Benchmark for rutile VO2 (P42/mnm)

Curie-Weiss temperature
- calculated, r2SCAN+U: 97 K
- calculated, r2SCAN+U+rVV10 fit to orders: 96 K
- experiment: -629 K (fit above the metal-insulator transition)
- experiment: -720 K (rutile, magnetic susceptibility)

Volume
- calculated, HSE: 9.721 Å³/atom
- calculated, GGA-PBEsol: 9.628 Å³/atom
- calculated, SevenNet-l3i5 (machine-learned potential): 10.31 Å³/atom
- calculated, SOGGA: 9.592 Å³/atom
- calculated, mBEEF: 9.843 Å³/atom
- calculated, LDA: 9.329 Å³/atom
- calculated, BEEF-vdW: 10.08 Å³/atom
- calculated, GGA-PBE: 9.972 Å³/atom
- calculated, TPSS: 9.835 Å³/atom
- calculated, SCAN: 9.67 Å³/atom
- calculated, r2SCAN+U: 9.83 Å³/atom
- calculated, r²SCAN: 9.724 Å³/atom
- calculated, N12: 9.552 Å³/atom
- calculated, MACE-MPA-0 (machine-learned potential): 10.34 Å³/atom
- experiment: 9.77 Å³/atom (diffraction)

Electronic dielectric constant
- calculated, HSE: 7.78
- calculated, r2SCAN+U shifted to the HSE06 gap: 7.32
- experiment: 9 (rutile, along c, 353 K, metallic phase, free-carrier contribution excluded, infrared lattice modes)